Crystal  Space group  Case  experimental value  Functional  Volume per atom [Å^3/atom]
HfIr2Si2  I4/mmm  -  -  hybrid DFT (HSE06)  15.2
Hf2ZrGa3Al6  #69  -  -  r²SCAN+SOC  17.1
Cs2PdTe2  #71  -  -  PET-OMAD-S (machine-learned potential)  37.1
Ti6HfNb2In3  #65  +2.4% biaxial strain in the (001) plane  -  hybrid DFT (HSE06)  19.1
BaSr2CaPd  #123  -  -  MS-PBEl  45.7
Zr2Ti2GeSi  #99  -1% biaxial strain in the (001) plane  -  OFR2  17.4
LaSc2NS2  P-3m1  -  -  hybrid DFT (HSE06)  17.3
TaNb3Mo4  #47  -  -  HSE12s  16.4
Ga2Sb  #194  -  -  rev-vdW-DF2  23.3
HfRh2Ni  #123  -  -  r²SCAN+rVV10  14.1
B3N2P  #119  at 6 GPa  -  SCAN  7.5
hexagonal-diamond Ge  P63/mmc  -  Ge (Fd-3m): volume = 22.63 Å³/atom (298 K, diffraction)  DFT-LDA  22.7
ScNbW4  #216  -  -  SCAN  17.5
Ti2CN  #51  -  -  r²SCAN+SOC  9.8
Zr2CN  Pnnm  -  -  WC  12.4
PbCd3S4  Cm  -  -  DFT (PBEsol)  25.2
brownmillerite Sr2In2O5  #46  +1.6% uniaxial strain along [100]  unstrained Sr2In2O5 (Ima2): volume = 15.46 Å³/atom (diffraction)  r²SCAN+D3(BJ)+SOC  15.5
CaSr2As2  #164  -  -  DFT (PBEsol)  29.9
Pt3Cu  #123  -  -  OFR2  14.2
orthorhombic CsPbBr3  #62  -0.8% uniaxial strain along [010]  unstrained CsPbBr3 (Pnma): volume = 39.66 Å³/atom (293 K, diffraction)  PET-MAD-S 1.6 (machine-learned potential)  38.4
PbGeSi3  #160  -  -  DFT (r2SCAN)  24.1
In5Al3P8  R3m  -  -  HSEsol+SOC  23.2
W2Si3C5  #160  -  -  DFT (r2SCAN)  11.3
V3Mo2  #69  -  -  PET-OMAD-S (machine-learned potential)  13.8
Ge3Si5  #160  -  -  PET-OMAD-S (machine-learned potential)  20.9
ScPt6In  P4/mmm  -  -  PET-OMat-S (machine-learned potential)  16.3
RhSn2  #140  -1% biaxial strain in the (001) plane  unstrained RhSn2 (I4/mcm): volume = 19.25 Å³/atom (diffraction)  AM05  19.1
Pb2GeSn  P3m1  -  -  DFT (r2SCAN)  35.2
Cu2CdGeSe2S2  #1  -  -  hybrid DFT (HSE06)  21.8
PdSnSeS2  #12  -  -  rev-vdW-DF2  24.8
Ru2Al3  P-3m1  -  -  DFT-LDA  14.9
Zn4STe3  P3m1  -  -  DFT (r2SCAN)  26.3